Calculated properties

1. In2GaN3 in Cm, under uniaxial strain of +1.2% in the [001] direction: PET-MAD-S 1.6+D3(BJ) (machine-learned potential) energy relative to the unstrained structure 1.068 meV atom⁻¹, uniaxial stress (tension positive) 2.062 GPa
2. Sr3Cr2O5Br2 in I4/mmm: GGA-PBEsol magnetization M 0.50 μ_B/atom
3. TaW3C2 in P6_3/mmc, -1.5% isotropic strain within the (10-10) plane: PET-OMat-S (machine-learned potential) energy relative to the unstrained structure 6.983 meV atom⁻¹, mean in-plane stress (negative in compression) -6.024 GPa
4. PdNi in P-3m1, -3% biaxial strain in the (0001) plane: r²SCAN theoretical energy gap 0.00 eV
5. YPb3 in Pm-3m: GGA-PBEsol (remark: doubtful) avg. Fermi velocity v_F 6.481 10⁵ m/s
6. Zn3In2GeO8 in Cm: SevenNet-0 (machine-learned potential) Hill-averaged shear modulus G_H 47.25 GPa, Hill-averaged Young's modulus 127.8 GPa, Voigt-Reuss-Hill Poisson ratio ν_VRH 0.353, longitudinal wave velocity of the polycrystalline aggregate 5.858 km s⁻¹, v_t (polycrystal) 2.795 km s⁻¹, Debye characteristic temperature from elastic data 405.6 K
7. La2TiNiS6 in Fm-3m: GGA-PBE (remark: doubtful: it includes the strain energy of another functional's geometry) E_f -1.35 eV/atom
8. TiPdGe in P4/nmm: PET-OMAD-S (machine-learned potential) elastic stiffness coefficient c11 148.7 GPa, elastic stiffness coefficient c12 141.4 GPa, elastic stiffness coefficient c13 96.43 GPa, elastic stiffness coefficient c33 281.3 GPa, elastic stiffness coefficient c44 -33.70 GPa
9. MgZnSn2O6 in R3: rigid-ion Morse (force field) Hill-averaged shear modulus G_H 64.34 GPa, Hill-averaged Young's modulus 168.8 GPa, elastic stiffness coefficient c11 288.3 GPa, elastic stiffness coefficient c12 115.1 GPa, elastic stiffness coefficient c13 81.45 GPa, elastic stiffness coefficient c33 228.0 GPa
10. La2ScTaO7 in Cmmm, on the lattice of La2LuTaO7: GGA-PBE (remark: doubtful) conduction-band effective mass 2.01 m_0
11. Ga3NO3 in P6_3/m, -2.4% isotropic strain within the (10-10) plane: GGA-PBEsol c-axis lattice parameter 3.035 Å, calculated density 5.048 g/cm^3, average distance from each atom to its closest neighbor 1.842 Å, minimum first-shell distance around Ga 1.819 Å, longest Ga bond length in the first coordination shell 1.893 Å, lattice strain perpendicular to the (10-10) planes 2.391 %
12. Co2NiCu in R3m, +1.6% biaxial strain in the (10-10) plane: GGA-PBEsol unit-cell parameter a 2.448 Å, c-axis lattice parameter 24.64 Å, calculated density 9.230 g/cm^3, average distance from each atom to its closest neighbor 2.433 Å, minimum first-shell distance around Ni 2.448 Å, longest Ni bond length in the first coordination shell 2.543 Å
13. Al3Sb2Bi in I-4m2: DFT-LDA average volume per atom 29.2 Å3/atom
14. BaNbO2S in P4/mmm: GGA-PBE (remark: doubtful: it includes the strain energy of another functional's geometry) E_f -2.21 eV/atom
15. Hf2ZrSe3Te3 in P3m1, -0.5% isotropic strain within the (0001) plane: LDA+SOC theoretical energy gap 0.00 eV
16. WPBr in P-6m2: PBE+D3(BJ) average volume per atom 17.8 Å3/atom
17. Pd2LiBi in Fm-3m: GGA-PBEsol DOS near E_F (about ±0.2 eV) 0.447 states/eV per atom, avg. Fermi velocity v_F 6.677 10⁵ m/s
18. AgScSe2 in I41/amd, +2% uniaxial strain along [110]: GGA-PBE average Poisson strain -0.952 %
19. ordered Hf0.5Zr0.5N in P4/mmm, under 6 GPa: GGA-PBE average volume per atom 11.6 Å3/atom
20. Ba2PbSn3O9 in P4/mmm, under uniaxial strain of +3% in the [100] direction: GGA-PBE energy relative to the unstrained structure 7.443 meV atom⁻¹, uniaxial stress (tension positive) 5.512 GPa
21. ordered InP0.25As0.5Sb0.25 in Aem2: PET-OMat-S+D3(BJ) (machine-learned potential) B_0 51 GPa
22. TaMnRuAl in F-43m, -1.5% biaxial strain in the (001) plane, other dimensions held: vdW-DF-cx DOS near E_F (about ±0.2 eV) 0.843 states/eV per atom, avg. Fermi velocity v_F 2.363 10⁵ m/s, spin polarization ratio near the Fermi energy -68.82 %, largest local magnetic moment (spin contribution) 0.823 μ_B, energy relative to the unstrained structure 10.88 meV atom⁻¹, mean in-plane stress (negative in compression) -8.528 GPa
23. CsAg3S2 in C2/m: r²SCAN average volume per atom 24.4 Å3/atom [experimental value: volume 24.09 Å³/atom (diffraction)]
24. Fe5Co3 in Im-3m, +3% biaxial strain in the (111) plane: DFT-LDA DOS near E_F (about ±0.2 eV) 0.616 states/eV per atom, spin polarization ratio near the Fermi energy -37.33 %, largest local magnetic moment (spin contribution) 2.652 μ_B